In₂CrTeO₈ [Cmmm]
functional: SOGGA11
net magnetic moment μ: 0.2 μB per atom

ordered In₀.₈₇₅Ga₀.₁₂₅P₀.₆₂₅Sb₀.₃₇₅ [R3m], -0.75% (0001) biaxial strain
functional: PBEsol
average volume per atom: 28 Å³ per atom

γ-TeO2 [P212121]
functional: DD-r2SCANH
calculated Eg: 5.1 eV
measured: TeO2 (P41212): optical gap = 3.69 eV (from a Tauc plot for an indirect gap, at room temperature, by diffuse reflectance, on a powder)

Cs2SiH6 [Fm-3m]
functional: PBEsol
lowest zone-center optical phonon frequency (negative if imaginary): 72.00 1/cm
ε∞ (isotropic average): 3.339
orientationally averaged refractive index in the long-wavelength limit: 1.827
double refraction (ne − no): 0.000